How well do first-principles methods describe UB4 (P4/mbm)?

Density
- calculated, r2SCAN+rVV10: 9.31 g/cm³
- calculated, DFT (PBE): 9.59 g/cm³
- calculated, r2SCAN meta-GGA: 9.25 g/cm³
- measured: 9.32 g/cm³ (D1e, directly measured)
- measured: 9.38 g/cm³ (tetragonal, theoretical density)
- measured: 9.425 g/cm³ (tetragonal, X-ray)

Lattice constant a
- calculated, HSEsol: 7.042 Å
- calculated, vdW-DF-cx: 7.007 Å
- calculated, DFT-LDA: 6.931 Å
- calculated, r2SCAN0: 7.142 Å
- calculated, revTPSS: 6.979 Å
- calculated, r2SCAN meta-GGA: 7.091 Å
- calculated, revPBE+D3: 6.941 Å
- calculated, B3LYP: 7.162 Å
- calculated, HSE06 hybrid DFT: 7.098 Å
- calculated, PBE0: 7.098 Å
- calculated, vdW-DF2: 7.157 Å
- calculated, revPBE: 7.066 Å
- calculated, DFT (PBEsol): 6.974 Å
- calculated, rVV10: 7.061 Å
- measured: 7.08 Å (D1e)
- measured: 7.07 Å (tetragonal)

Poisson's ratio
- calculated, r2SCAN meta-GGA: 0.12
- measured: 0.15 (polycrystal, resonant ultrasound spectroscopy)